DFT results

- AlNiF6 (R-3), on the lattice of CrNiF6: PBEsol+DMFT largest paramagnetic-state d-shell local moment at long times 2.825 Bohr magnetons, instantaneous d-shell moment (maximum over sites) 2.852 Bohr magnetons
- tetragonal SnTi2AsTe2 (P-4m2, no. 115): HSE06+D3(BJ) formation energy from the elements -0.67 eV atom⁻¹
- trigonal InSiTe3 (P-31m, no. 162), +2.4% (0001) biaxial strain, out-of-plane dimension fixed: HSE06+D3 minimum optical phonon frequency ω_min at the Γ point (imaginary modes negative) 32.07 1/cm
- rhombohedral CdCN2 (R-3m, no. 166), +0.75% uniaxial deformation along [1-100]: PBEsol average volume per atom 13.2 Å3/atom; vs experimental value: unstrained CdCN2 (R-3m): volume = 13.10 Å³/atom (diffraction)
- monoclinic Ga2In2Se3Te (Cm, no. 8), +2% (100) biaxial strain: HSE06+D3(BJ) calculated minimum direct band gap 0.766 eV, strain-induced change in total energy 6.554 meV per atom, direction-averaged in-plane stress σip (positive for tension) 1.881 GPa
- monoclinic Al2Ag2TeSe3 (C2, no. 5): WC (remark: doubtful: it includes the strain energy of another functional's geometry) ΔE_mix vs. I-42d AgAlTe2 and I-42d AgAlSe2 9.638 meV per atom
- tetragonal Cs2SI4 (I4/mmm, no. 139): r²SCAN minimum optical phonon frequency ω_min at the Γ point (imaginary modes negative) 15.56 1/cm
- tetragonal ZrY2P3 (I4/mmm, no. 139): rev-vdW-DF2 N(E) within ~0.2 eV of EF 0.266 states/eV per atom